Simulation summary

Ge3Si3N8 (P-6) by HSE06 => calculated min. direct gap 4.677 eV
antifluorite dimagnesium germanide (Fm-3m) by HSE06 => calculated min. direct gap 1.772 eV; vs measured: smallest direct gap 1.64 eV (antifluorite, E0 transition at k = 0, tentative assignment, electroreflectance)
hexagonal zinc telluride (P6<sub>3</sub>mc) by HSE06@PBE => calculated min. direct gap 2.242 eV; vs measured: ZnTe (P63mc): band gap 2.3 eV (nanostructure, micro-photoluminescence of single nanowires at room temperature)
Ba<sub>2</sub>HfO<sub>4</sub> (I4/mmm), uniaxial strain ∥ [001]: -3%, transverse dimensions constant by HSE06@PBE => calculated min. direct gap 5.278 eV
NbO2 (I41/a), -2.4% uniaxial strain along [001] by LAK => calculated min. direct gap 1.024 eV
Sc<sub>2</sub>InN<sub>3</sub> (I4/mmm) by PBE => calculated min. direct gap 0.574 eV
Hf3ZrO8 (P-42m), +0.5% biaxial strain in the (001) plane by PBE0@PBE => calculated min. direct gap 7.145 eV
HfSn<sub>3</sub>S<sub>7</sub>Se (P3m1), at 4.5 GPa by HSE06@PBE => calculated min. direct gap 1.869 eV
HfZrSi2O8 (Amm2) by HSE06 => calculated min. direct gap 4.841 eV
AgZnF<sub>3</sub> (Pnma), lattice fixed to that of NaZnF<sub>3</sub> by r2SCAN => calculated min. direct gap 1.977 eV
cubic zirconium oxide sulfide by PBEsol => calculated min. direct gap 3.034 eV
CsCuO<sub>2</sub> (Cmcm), under biaxial strain of +1.5% in the (001) plane, other dimensions fixed by PBE => calculated min. direct gap 1.450 eV
Mo4S5Se3 (Pm), -2.4% biaxial strain in the (001) plane, other dimensions held by HSE06@PBE => calculated min. direct gap 1.492 eV
wurtzite cadmium(II) selenide (P6<sub>3</sub>mc), +3% [0001] uniaxial strain by LAK => calculated min. direct gap 1.137 eV; vs measured: unstrained CdSe (wurtzite, P63mc): band gap 1.75 eV (300 K)
ordered GeS<sub>0.5</sub>Se<sub>1.5</sub> (C2), +0.8% [001] uniaxial strain by r2SCAN => calculated min. direct gap 2.376 eV
KLiH2Se2 (P-4m2) by GW (G0W0 from PBE) => calculated min. direct gap 4.324 eV